Simulation summary

Calculations on V5RhSi2 [P-4m2] with PBEsol yield a calculated E_gap of 0.00 eV. With optB88-vdW, we obtain for Sr2ScNbO6 [Fm-3m] a ΔH_f of -3.54 eV/atom. With PBEsol, we obtain for ScZr2HgN [P4/mmm] a volume per atom of 17.3 Å³/atom. Calculations on Sc6Tl2InS3 [C2/m] with LDA (remark: doubtful: it includes the strain energy of another functional's geometry) yield a ΔH_f of -1.30 eV/atom. With HSE06, we obtain for MgYAu2Cd2 [P-3m1] (remark: without LO-TO splitting) a highest optical phonon frequency at Γ of 227 cm^-1. With PBEsol, we obtain for Sc5CuS8 [F-43m] a lowest optical phonon frequency at Γ (imaginary shown as negative) of 88.47 cm^-1 and a linear birefringence (e-ray index minus o-ray index) of 0.000. With r²SCAN, we obtain for Ba2Pb2SbSe2Br [I4/mmm] an orientationally averaged effective hole mass (harmonic average) of 0.398 m0 and a maximum zone-centre phonon frequency ω_max of the modelled cell of 149.1 cm^-1. Calculations on magnesium metasilicate post-perovskite [Cmcm] with MACE-MPA-0 (machine-learned potential) (remark: without LO-TO splitting) yield a highest optical phonon frequency at Γ of 788 cm^-1. In the lab, MgSiO3 (R-3) shows a highest zone-centre phonon of 802 cm⁻¹ (powder, 293 K, Raman spectroscopy). With LDA, we obtain for magnesium thioaluminate (MgAl2S4) [P-42m] (remark: without LO-TO splitting) a highest optical phonon frequency at Γ of 492 cm^-1. With SevenNet-0 (machine-learned potential), we obtain for Y3PtGa3Si2 [P-62m] a C44 of 32.99 GPa, a ν (Hill average) of 0.384, an aggregate compressional wave velocity V_P of 4.020 km s⁻¹, a transverse sound velocity v_t of the polycrystalline aggregate of 1.742 km s⁻¹ and a Debye temperature from elastic constants of 217.2 K. Calculations on MgScIrPt [P4mm] with rSCAN (remark: doubtful) yield a mean Fermi velocity ⟨v_F⟩ of 4.381 10⁵ m/s. Calculations on CdZn2STe2 [I-4m2] (+3% uniaxial strain along [001]) with Stillinger-Weber (force field) yield a total energy per atom referenced to zero strain of 3.560 meV per atom and a uniaxial stress σ (positive in tension) of 1.436 GPa. Calculations on InGa5B2P8 [R3m] (on the lattice of InGa5B2As8) with MACE-MPA-0 (machine-learned potential) (remark: without LO-TO splitting) yield a highest optical phonon frequency at Γ of 540 cm^-1. With HISS, we obtain for Nb3IrNi2 [P4/mmm] a volume per atom of 14.5 Å³/atom. With SCAN, we obtain for Lu2Ga [I4/mmm] a ΔH_f of -0.43 eV/atom. With PBEsol, we obtain for Sr4PoS3 [Pm-3m] a ⟨ε_∞⟩ of 5.427, a long-wavelength index of refraction (isotropic average) of 2.330 and a linear birefringence (e-ray index minus o-ray index) of 0.000.